Computed values

compound	space group	case	theory	remark	result	experiment
MgScTi	P4/nmm, No. 129	-	MACE-MPA-0 (machine-learned potential)	-	elastic constant C44 47.50 GPa; Poisson's ratio (Hill) 0.285; polycrystalline longitudinal elastic wave velocity v_l 5.184 km/s; polycrystalline transverse sound velocity 2.841 km/s; elastic-constant Debye temperature T_D 340.4 K	-
BeZnSeTe	Pmm2	+1.5% uniaxial strain along [001], other dimensions held	DD-r2SCANH	-	theoretical minimum vertical band gap 2.600 eV	-
Mg2Sc2MoWO8	C2/m	+0.75% uniaxial strain along [010]	DFT (r2SCAN)	not the ground state; without LO-TO splitting	highest phonon wavenumber at q = 0 (without LO–TO splitting) 656 cm^-1	-
ordered Ba0.5Sr0.5AuGaSn2	Amm2, No. 38	-	rMS-RPBEl	-	theoretical band gap 0.0 eV	-
Co4Nb2W3	P-3m1, No. 164	-	DFT (r2SCAN)	-	electronic density of states near the Fermi level (within about 0.2 eV) 0.626 states/eV per atom; spin polarization near E_F 2.93 %; highest spin magnetic moment among all atomic sites 1.813 μ_B	-
HfSn3O8	Pmmm	-	DFT (r2SCAN)	-	volume 12 Å3/atom	-
BaGa3Pd	I4mm, No. 107	-	LAK	-	formation energy from the elements -0.6 eV/atom	-
H2La2SeTe	P-6m2, No. 187	on the lattice of Lu2TeSeH2	hybrid DFT (HSE06)	-	theoretical band gap 2.3 eV	-
C3Ga4	R-3m, No. 166	-	GW (G₀W₀@r2SCAN)	-	theoretical minimum vertical band gap 2.054 eV	-
ordered BaSn0.75Ge0.25O3	P1, No. 1	-	hybrid DFT (HSE06)	-	reciprocal of the direction-averaged inverse hole effective mass 3.773 m_0	-
zinc-blende GaSb	F-43m	-	AFQMC	-	cohesive energy 3.107 eV/atom	cohesive energy = 134 kcal/mol, or 2.91 eV per atom (ZnS type, atomization enthalpy at 298 K, thermochemical cycle)
ordered In0.75Al0.25Sb	P-4m2, No. 115	-	DFT (r2SCAN)	-	theoretical minimum vertical band gap 0.461 eV	-
Al3GaSnAs2Se	Cm	-	DFT-PBEsol	-	volume 25 Å3/atom	-
CdIr5	P4/mmm, No. 123	on the lattice of Pt5Cd	DFT-PBEsol	-	electronic density of states near the Fermi level (within about 0.2 eV) 0.991 states/eV per atom	-
ordered Cd0.6Zn0.4Se0.4Te0.6	R3m, No. 160	-1.5% biaxial strain in the (0001) plane	DFT (r2SCAN)	without LO-TO splitting	highest phonon wavenumber at q = 0 (without LO–TO splitting) 220 cm^-1	-
AlPSi	P3m1, No. 156	-4.5% uniaxial strain along [0001]	DFT (r2SCAN)	-	elastic strain energy 23.19 meV/atom; σ (uniaxial, tension positive) -7.978 GPa	-
BaAgZnIn	R3m	-	DFT (LDA)	doubtful: it includes the strain energy of another functional's geometry	formation energy from the elements -0.2 eV/atom	-
AgAlTi	P6_3/mmc, No. 194	-	hybrid DFT (HSE06)	-	elastic constant C33 196.1 GPa; elastic constant C44 49.71 GPa; Poisson's ratio (Hill) 0.274; polycrystalline longitudinal elastic wave velocity v_l 5.778 km/s; polycrystalline transverse sound velocity 3.223 km/s; elastic-constant Debye temperature T_D 419.5 K	-
Ba4Br3H4I	I4mm, No. 107	-	SCAN	-	formation energy from the elements -1.7 eV/atom	-
IrLaZn	P-6m2, No. 187	-	OFR2	-	volume 21 Å3/atom	-
ordered Al0.4Ga0.6Sb0.4As0.6	Cm, No. 8	-	DFT-PBEsol	doubtful	electron effective mass m* 0.05 m_0	-
LuMn3Ti2	P4/mmm, No. 123	-	DFT-PBEsol	-	electronic density of states near the Fermi level (within about 0.2 eV) 0.972 states/eV per atom; spin polarization near E_F -68.67 %; highest spin magnetic moment among all atomic sites 1.464 μ_B	-
scheelite-type rubidium pertechnetate	I4_1/a, No. 88	-	PET-OMAD-S (machine-learned potential)	-	volume 19 Å3/atom	volume = 18.70 Å³/atom (diffraction)
MgZn4Se5	I-4m2	-	HISS	-	theoretical band gap 3.0 eV	-